Simulation summary

GaMoO₇Ta in P2₁/c (no spin) was studied in r2SCAN+rVV10, where its mean atomic volume equals 11.1 Å^3/atom. Within r2SCAN, MoNbSn₂ in Cmmm is found to have a mean atomic volume of 25.6 Å^3/atom. Within r2SCAN+rVV10, AlMgOP in Cmc2₁ is found to have a mean atomic volume of 16.9 Å^3/atom. FePd3Al4 in Im-3m was studied in r2SCAN, where its mean atomic volume equals 13.8 Å^3/atom. Within r2SCAN, Ge₄La₅Y in C2/m is found to have a mean atomic volume of 28.6 Å^3/atom. Co₄Ge₂MnTi in P4/mmm was studied in r2SCAN, where its mean atomic volume equals 11.9 Å^3/atom. As₂Sr₃ in R3̄c (no spin) was studied in r2SCAN, where its mean atomic volume equals 37.3 Å^3/atom. Ba2CuO2(BO3) in P63/m was studied in r2SCAN, where its mean atomic volume equals 16.0 Å^3/atom. Within r2SCAN+U, CoLa₂NiO₆ in P2₁/c is found to have a mean atomic volume of 11.5 Å^3/atom. GeTa₄ in C2 was studied in r2SCAN, where its mean atomic volume equals 17.8 Å^3/atom. In3SbS4 in Pnma was studied in r2SCAN, where its mean atomic volume equals 25.1 Å^3/atom. Within r2SCAN+U, Fe₂Mn₅O₈ in P1 is found to have a mean atomic volume of 11.0 Å^3/atom. Within r2SCAN, MgScHfTiO6 in R3 is found to have a mean atomic volume of 11.3 Å^3/atom. Within HSE06, BeIn2Al6SiN10 in P1 is found to have a mean atomic volume of 10.8 Å^3/atom. AlGaNi₂S₅ in P3̄m1 was studied in r2SCAN+rVV10, where its mean atomic volume equals 18.1 Å^3/atom. Within r2SCAN+rVV10, Ti2Ni3Bi3 in P3m1 is found to have a mean atomic volume of 20.0 Å^3/atom. N₅PrWZn₃ in Pna2₁ was studied in r2SCAN, where its mean atomic volume equals 13.7 Å^3/atom. Measurements on K4O4Pb (P-1) find a volume of 20.79 Å³/atom (diffraction). Within r2SCAN, K₄O₄Pb in P1̄ is found to have a mean atomic volume of 20.8 Å^3/atom. CaCo₂Nd in R3m was studied in r2SCAN, where its mean atomic volume equals 25.1 Å^3/atom. NiO₅Sc₂ in Pbcn was studied in r2SCAN+U, where its mean atomic volume equals 10.2 Å^3/atom. In₃N₅Y₂ in Cmc2₁ was studied in r2SCAN, where its mean atomic volume equals 15.4 Å^3/atom. In the lab, Cs2In3 (I-4m2) shows a volume of 39.42 Å³/atom (diffraction). Cs₂In₃ in I4/mmm was studied in r2SCAN+rVV10, where its mean atomic volume equals 39.4 Å^3/atom. As measured, AlAs (F-43m) has a volume of 22.67 Å³/atom (diffraction). wurtzite AlAs in P63mc (no spin) was studied in r2SCAN+rVV10, where its mean atomic volume equals 22.7 Å^3/atom. Within r2SCAN+rVV10, Bi₂SnTe₅ in C2 is found to have a mean atomic volume of 34.0 Å^3/atom. Experiment gives H2Mg (P42/mnm) a volume of 10.27 Å³/atom (diffraction). Within r2SCANh, α-H₂Mg in P4₂/mnm is found to have a mean atomic volume of 10.0 Å^3/atom. AlHf₃N₅ in C2/m was studied in r2SCAN, where its mean atomic volume equals 11.9 Å^3/atom. Within r2SCAN, Li2MnN2 in Ibam is found to have a mean atomic volume of 10.0 Å^3/atom. Experiment gives HoOCl (P4/nmm) a volume of 16.68 Å³/atom (diffraction). HoOCl in R-3m was studied in r2SCAN+rVV10, where its mean atomic volume equals 18.8 Å^3/atom. Measurements on BiNbO4 (P-1) find a volume of 13.55 Å³/atom (diffraction). BiNbO4 in P-1 was studied in r2SCAN, where its mean atomic volume equals 13.8 Å^3/atom. Within r2SCAN+rVV10, Ag₄Te₄W in P1̄ is found to have a mean atomic volume of 24.2 Å^3/atom. Within r2SCAN+rVV10, AsAu in Imma (no spin) is found to have a mean atomic volume of 20.3 Å^3/atom. Al₃NbO₆ in Cmcm was studied in r2SCAN, where its mean atomic volume equals 10.0 Å^3/atom.